DFT results

HSE06 hybrid DFT gives YRhIn$_{2}$ (Cmcm, #63) (biaxial ε$_{∥}$ = -0.8%, (100) plane) an atomic volume of 22 Å³/atom. MACE-MPA-0 (machine-learned potential) predicts that RuB2 (Pmmn) (-0.5% biaxial strain in the (100) plane) has an atomic volume of 9 Å³/atom. Measurements on unstrained RuB2 (Pmmn) find a volume of 8.97 Å³/atom (diffraction). vdW-DF-C09 predicts that tetragonal CHN (external pressure of 4.5 GPa) has an atomic volume of 9 Å³/atom. MACE-MPA-0 (machine-learned potential) predicts that HfAu$_{2}$Zn (P4/mmm, #123) has an atomic volume of 18 Å³/atom.